Compound, Space group, Case, observed, Theory, Remark, Result
ordered Hf₁.₅Ti₀.₅Rh, P4mm, -1.5% (001) biaxial strain, -, DFT-r2SCAN, -, volume 17.6 Å³ per atom
LaZnAl, Ima2, -, -, optB88-vdW, doubtful: it includes the strain energy of another functional's geometry, formation energy -0.44 eV per atom
Fe₅Ni, P4/mmm, -, -, PET-OMat-S (machine-learned potential), not the ground state, volume 11.6 Å³ per atom
CsCaCO₃F, P6̄m2, -, -, DFT-PBEsol, without LO-TO splitting, highest zone-center phonon frequency 1459 cm⁻¹
antiperovskite Ca₃AuN, -, uniaxial [001] strain of +2.4%, -, DFT-r2SCAN, without LO-TO splitting, highest zone-center phonon frequency 347 cm⁻¹
Ta₄TiCN₄, P3m1, -, -, DFT-PBEsol, -, lowest optical phonon at the zone centre (negative if imaginary) 72.47 cm⁻¹
AgInSb, Fmmm, -, -, DFT-PBEsol, -, volume 22.9 Å³ per atom
CaCdPH, R-3m, -, -, SevenNet-l3i5 (machine-learned potential), -, volume 19.3 Å³ per atom
LiCd₂AlSe₄, I4̄, pressure: 4 GPa, -, DFT-r2SCAN, without LO-TO splitting, highest zone-center phonon frequency 426 cm⁻¹
TiOs₂Pb, Fm3̄m, -, -, DFT-PBEsol, -, elastic constant C44 101.1 GPa; Poisson's ratio (Hill average) 0.322; longitudinal speed of sound in a polycrystal 4.687 km/s; transverse speed of sound in a polycrystal 2.401 km/s; elastic Debye temperature 317.6 K
Sr₂TeCl₂, P3̄m1, -, -, DFT (LDA), doubtful, hole mass (harmonic mean over directions) 0.708 m_e
Mo6B3C, Amm2, -, -, DFT-HSE06, -, formation energy -0.21 eV per atom
NiMo₃Se₈, R3̄, -, -, DFT-r2SCAN, doubtful, net magnetic moment 0.33 μB per atom
InSbTe₃, R3m, -, -, rVV10, -, lowest optical phonon at the zone centre (negative if imaginary) 39.80 cm⁻¹
CdGaAlSTeSe₂, P1, -, -, DFT-PBEsol, -, computed band gap 1.67 eV
CsGeSbI₆, P312, pressure: 3 GPa, -, DFT-HSE06, -, change in volume -19.31 %
In₂Si₂O₇, C2/m, "uniaxial strain ∥ [001]: +2%, transverse dimensions constant", -, DFT-PBEsol, -, "energy relative to the unstrained cell 3.399 meV/atom; uniaxial stress, positive in tension 4.493 GPa"
LuNbS2O2, C2, -, -, SevenNet-l3i5+D3(BJ) (machine-learned potential), -, elastic Debye temperature 320.1 K
Ni6Cu2C, Fm-3m, on the lattice of Ni6Zn2C, -, DFT-r2SCAN, -, electron-phonon coupling constant λ 0.050; electrons' mean free path at 300 K 28.20 nm
Mg₃ScGaO₆, R3m, -, -, r2SCAN+D3(BJ)-ATM, -, formation energy -2.96 eV per atom
RuO₂, P4₂/mnm, -1.5% (001) biaxial strain, unstrained RuO2 (P42/mnm): volume 10.46 Å³/atom (diffraction), DFT-r2SCAN, -, volume 10.2 Å³ per atom
ZrCl₄, I4̄2m, pressure: 8 GPa, -, HSE06+D3, -, computed band gap 4.98 eV
ordered Hf₀.₇₅Zr₀.₂₅O₂, P4̄3m, -, -, PET-OMat-S (machine-learned potential), -, lowest optical phonon at the zone centre (negative if imaginary) -132.0 cm⁻¹
Nb₂SnS₃Se₃, P3m1, -, -, rVV10, without LO-TO splitting, highest zone-center phonon frequency 349 cm⁻¹
TiAs, P6̄m2, -2% (0001) biaxial strain, -, DFT-HSE06, without LO-TO splitting, highest zone-center phonon frequency 267 cm⁻¹
Al₂SnSe, I4̄2d, +3% (110) biaxial strain, -, DFT-PBEsol, -, volume 27.8 Å³ per atom
TiAgZn, P6̄m2, constrained to the HfAgZn lattice, -, DFT-PBEsol, without LO-TO splitting, highest zone-center phonon frequency 187 cm⁻¹
Na3GaP2O8, C2/m, on the lattice of Na3InP2O8, -, DFT-r2SCAN, -, computed band gap 4.30 eV
Pb₄CdTe₂Se₃, Cm, -, -, BEEF-vdW, -, volume 32.6 Å³ per atom
CuAu-ordered CuAlSe2, P-4m2, -, -, DFT-r2SCAN, -, elastic constant C33 99.02 GPa; elastic constant C44 41.77 GPa; Poisson's ratio (Hill average) 0.309; longitudinal speed of sound in a polycrystal 4.907 km/s; transverse speed of sound in a polycrystal 2.580 km/s; elastic Debye temperature 308.6 K
V₂CSn MAX phase, -, -, -, DFT-r2SCAN, -, resistivity at 300 K 25.3 μΩ cm
Cs₂KTl₃I₆, Cm, -, -, LAK, doubtful: it includes the strain energy of another functional's geometry, energy of mixing from KTlI2 and CsTlI2 in the R3m structure 4.253 meV/atom